DFT results

SnGe4S3Te2 in R3m, #160, +1.6% biaxial strain in the (0001) plane by PET-OMAD-S (machine-learned potential) → elastic strain energy 2.827 meV per atom, average in-plane stress (tensile positive) 1.197 GPa
LiCe2OsO6 in P21/c, #14 by HSE06 → max. atomic spin moment ms 0.930 μB
alpha-Ga2O3 in R-3c, +4.5% shear strain between [11-20] and [1-100] by PBEsol → optical absorption threshold at 10 per micron 4.151 eV, reflectivity at 589 nm 13.53 %, index of refraction at 589 nm 2.164, imaginary refractive index (589 nm) 0.000, index of refraction at 193 nm 2.653, imaginary refractive index (193 nm) 0.487 [experimental value: Ga2O3 (R-3c): refractive index 2.01 (film, 269 nm, at 633 nm, spectroscopic ellipsometry)]
AlBrI2 in P-1, #2, at 4 GPa by SCAN0 → computed min. direct gap 4.620 eV